Within r2SCAN+rVV10, RhCoSbAs₃ [No. 14] (no spin) is found to have a V/N of 17.4 Å^3/atom.
Within r2SCAN+rVV10, francium tin telluride (Fr₄SnTe₄) [No. 114] is found to have a ΔH_f of -0.95 eV atom⁻¹.
Within DFT (r2SCAN), the Fe-Co-Rh compound Fe₁₃Co₂Rh₅ [No. 139] is found to have a max. atomic moment of 3.20 Bohr magnetons, a magnetic polarization J of 2.17 T, an absolute spin polarisation at the Fermi level of 17 % and an energy by which FM order is favored over the best competing order of 88 meV per magnetic atom.
Within PBEsol+DMFT at 600 K with a fixed double counting, paramagnetic, Zr2Mn3Be14 [R-3m] (double counting: fixed, kelvin: 600) is found to have a DMFT bandgap E_g in the PM phase of 0.0 eV, a ratio of the DMFT effective mass to the band mass of 1.70, a DMFT Sommerfeld coefficient per mole of formula units of 40.6 mJ/(mol K²), a largest long-lived local moment along one axis in paramagnetic DMFT of 0.90 Bohr magnetons and a largest instantaneous local magnetic moment along one axis from DMFT of 2.10 Bohr magnetons.
copper germanide (CuGe₃) [No. 63] was studied in DFT (r2SCAN), where its crystallographic density D_x equals 6.15 g/cm³, its energy above the convex hull of competing phases equals 321 meV/atom, its cohesion energy equals 3.56 eV atom⁻¹ and its total density of states (TDOS) at E_F equals 0.20 per eV per atom.
chromium indium arsenide (Cr₂InAs₃) [No. 187] was studied in r2SCAN+rVV10, where its crystallographic density D_x equals 6.64 g/cm³, its energy above the convex hull of competing phases equals 87 meV/atom, its cohesion energy equals 3.53 eV atom⁻¹ and its total density of states (TDOS) at E_F equals 0.26 per eV per atom.
Within B3LYP, TiAlSmCaO₆ [No. 7] is found to have a V/N of 11.0 Å^3/atom.
Within DFT (r2SCAN), the Ta-Cr compound Ta₃Cr [No. 223] is found to have a V/N of 17.1 Å^3/atom.
Within DFT (r2SCAN), Y6CrGe [C2/m] is found to have a crystallographic density D_x of 4.68 g/cm³, an energy above the convex hull of competing phases of 73 meV/atom, a cohesion energy of 4.25 eV atom⁻¹ and a total density of states (TDOS) at E_F of 0.81 per eV per atom.
Mg2VSe4F [P21/m] was studied in r2SCAN+rVV10, where its ΔH_f equals -1.49 eV atom⁻¹.
Within DFT (r2SCAN), FeCuC [P21/m] is found to have a crystallographic density D_x of 6.57 g/cm³, an energy above the convex hull of competing phases of 47 meV/atom, a cohesion energy of 5.34 eV atom⁻¹ and a total density of states (TDOS) at E_F of 0.37 per eV per atom.
Within r2SCAN+rVV10, NiAs₂S₄ [No. 62] is found to have a net magnetization of 0.00 μ_B/atom.
Within DFT (r2SCAN), Ca3Y2Sb4 [P21/c] is found to have a crystallographic density D_x of 4.84 g/cm³, an energy above the convex hull of competing phases of 35 meV/atom and a cohesion energy of 4.02 eV atom⁻¹.
Within DFT (r2SCAN), Zn₄CO [No. 164] is found to have a V/N of 12.5 Å^3/atom.
barium molybdenum sulfide (BaMoS₄) [No. 88] was studied in DFT (r2SCAN), where its net magnetization equals 0.00 μ_B/atom.
Within r2SCAN+rVV10, molybdenum manganese arsenide (MoMn₃As₃) [No. 129] is found to have a V/N of 16.1 Å^3/atom.
LiCr5Si8O24 [C2] was studied in r2SCAN+U+rVV10, where its V/N equals 10.6 Å^3/atom.
copper platinum silicide (Cu₂PtSi) [No. 63] was studied in DFT (r2SCAN), where its ΔH_f equals -0.26 eV atom⁻¹.
neptunium palladium antimonide (NpPd₂Sb) [No. 11] was studied in r2SCAN+rVV10, where its ΔH_f equals -0.73 eV atom⁻¹.
Within r2SCAN+U, gallium titanium oxide (GaTi₃O₆) [No. 65] is found to have a crystallographic density D_x of 4.09 g/cm³, an energy above the convex hull of competing phases of 53 meV/atom and a total density of states (TDOS) at E_F of 0.10 per eV per atom.
ordered VCrGa₀.₅Al₀.₅ [No. 156] was studied in DFT (r2SCAN), where its G-modulus equals 81 GPa and its elastic modulus equals 196 GPa.
C54-TiSi₂ was studied in DFT (r2SCAN), where its V/N equals 14.0 Å^3/atom. Experiment gives TiSi2 (Fddd) a volume of 14.14 Å³/atom (diffraction).
Cs₃SiTe₃ [No. 12] (ion: Cs, by: vacancy, directions: 1) was studied in a learned potential (on structures that it relaxed and DFT didn't), where its diffusion barrier of cesium vacancies along the easiest route, computed with a machine-learning force field (MLFF) equals 0.27 eV.
MgV2Se4 [C2/c] was studied in r2SCAN+rVV10, where its net magnetization equals 0.57 μ_B/atom.
Within DFT-PBEsol, niobium manganese boride (Nb₂MnB₂) [No. 127] is found to have a crystallographic density D_x of 7.90 g/cm³ and a total density of states (TDOS) at E_F of 0.52 per eV per atom.
Within r2SCAN+rVV10, RbAcTe2 [Fm-3m] is found to have a G-modulus of 22 GPa and an elastic modulus of 57 GPa.
Within the RPA on the volume (on r2SCAN's orbitals), Cs3AgI2 [P-3m1] is found to have a V_RPA of 45.54 Å^3/atom.
iron molybdenum oxide (Fe₂MoO₆) [No. 60] was studied in r2SCAN+U, where its V/N equals 12.6 Å^3/atom.
Co2Zr2TaN5 [C2/m] was studied in DFT (r2SCAN), where its ΔH_f equals -1.08 eV atom⁻¹.
Mg₅SiP₂ [No. 14] was studied in r2SCAN+rVV10, where its net magnetization equals 0.00 μ_B/atom.
Within hybrid DFT (HSE06), perovskite TcCaO₃ is found to have a HSE06 mean altermagnetic band splitting of 0.030 eV.
Within r2SCAN+U, copper iron fluoride (Cu₂FeF₆) [No. 2] is found to have a max. atomic moment of 3.47 Bohr magnetons and an energy by which FM order is favored over the best competing order of -14 meV per magnetic atom.